When Fe2Si2Zr (I4/mmm, tetragonal) is calculated with PBEsol, the formation energy is -0.75 eV/atom.
We ran PBE+U on GdO6RhSr3 (R-3c, rhombohedral) and found that its formation energy is -2.90 eV/atom.
We ran LDA on cadmium chloride (P-3m1, trigonal) and found that its formation energy is -1.26 eV/atom. In experiments on CdCl2 (R-3m), the formation enthalpy is -389 kJ/mol (298 K).
We ran PBEsol on Co2GePt2V (P-6m2, hexagonal) (remark: doubtful) and found that its formation energy is -0.16 eV/atom.
When CsF5Na2Ni (P4/mbm, tetragonal) is calculated with PBE+U, the formation energy is -2.55 eV/atom.
We ran PBE+D3(BJ) on Cd2Zn3O5 (R3m) (remark: doubtful: it includes the strain energy of another functional's geometry) and found that its formation energy is -1.20 eV/atom.
When C2GeSi (R3m, rhombohedral) is calculated with r2SCAN, the formation energy is 0.00 eV/atom.
We ran r2SCAN on Al3HgNi12 (P4/mmm, tetragonal) (remark: doubtful: it includes the strain energy of another functional's geometry) and found that its formation energy is -0.25 eV/atom.
We ran LDA on N2P2Sn3 (P2_1/m, monoclinic) and found that its formation energy is 0.19 eV/atom.
When Cr2N3W (P-6m2, hexagonal) is calculated with PET-OMat-S (machine-learned potential), the formation energy is -0.45 eV/atom.
When α-CsSnI3 (Pm-3m) is calculated with SCAN (remark: doubtful: it includes the strain energy of another functional's geometry), the formation energy is -1.16 eV/atom.
We ran optB86b-vdW on PtP2 (P-3m1) (remark: doubtful: it includes the strain energy of another functional's geometry) and found that its formation energy is -0.19 eV/atom.
When O6PbSr2Zr (Pmm2, orthorhombic) is calculated with PBEsol, the formation energy is -2.53 eV/atom.
We ran MACE-MPA-0 (machine-learned potential) on SrAl2NbO6 (P4/mmm) and found that its formation energy is -2.66 eV/atom.
When hexagonal lanthana is calculated with PBEsol, the formation energy is -3.48 eV/atom. In experiments on La2O3 (P-3m1), the formation enthalpy is -1792 kJ/mol (powder, 298.15 K, assessed combustion and solution calorimetry).
We ran PBEsol on SmPtGa3 (I-4m2) (remark: not the ground state) and found that its formation energy is -0.69 eV/atom.
When post-perovskite gallium(III) oxide is calculated with PBEsol, the formation energy is -1.69 eV/atom. Experiment gives Ga2O3 (C2/m) a formation enthalpy of -1089 kJ/mol (298 K, Kubaschewski thermochemical tables).
We ran PBE on Er6Fe16Si7 (Fm-3m, cubic) and found that its formation energy is -0.42 eV/atom.
When HfS4Zr (Pc, monoclinic) is calculated with PBE (remark: doubtful: it includes the strain energy of another functional's geometry), the formation energy is -1.56 eV/atom.
When SrHfSe3 (Pm-3m) is calculated with PBE, the formation energy is -1.46 eV/atom.
When barium hexafluoroplumbate (R-3m, rhombohedral) is calculated with SevenNet-0 (machine-learned potential), the formation energy is -2.67 eV/atom.
We ran PBEsol on bismuth antimonide (P2/m, monoclinic) and found that its formation energy is 0.01 eV/atom.
When indium monosulfide (C2/m, monoclinic) is calculated with r²SCAN+rVV10, the formation energy is -0.75 eV/atom. In experiments on InS (Pnnm), the formation enthalpy is -133.9 kJ/mol, or -0.6939 eV/atom (298 K).
When Ca2BVO6 (R3) is calculated with rev-vdW-DF2 (remark: doubtful: it includes the strain energy of another functional's geometry), the formation energy is -2.81 eV/atom.
We ran MACE-MPA-0 (machine-learned potential) on Bi2O3 (Fdd2) and found that its formation energy is -1.32 eV/atom. When Bi2O3 (P21/c) is measured, the formation enthalpy is -577 kJ/mol (298 K).
When Al2As2GaSb (P3m1, trigonal) is calculated with vdW-DF-cx, the formation energy is -0.30 eV/atom.
When O6Pb2SbTa (P4/mmm, tetragonal) is calculated with r2SCAN, the formation energy is -1.77 eV/atom.
When Al4AsIn2N5 (P3m1, trigonal) is calculated with r²SCAN+rVV10 (remark: doubtful: it includes the strain energy of another functional's geometry), the formation energy is -0.98 eV/atom.
When lithium manganese phosphate (R-3, rhombohedral) is calculated with PBE (remark: not the ground state), the formation energy is -2.06 eV/atom.
When Au2LaSi2 (I4/mmm, tetragonal) is calculated with MS2 (remark: doubtful: it includes the strain energy of another functional's geometry), the formation energy is -0.60 eV/atom.
When NaAgO (R3m) is calculated with MACE-MPA-0 (machine-learned potential), the formation energy is -0.65 eV/atom.
We ran SevenNet-l3i5 (machine-learned potential) on In4N3Sb (P-43m, cubic) and found that its formation energy is 0.27 eV/atom.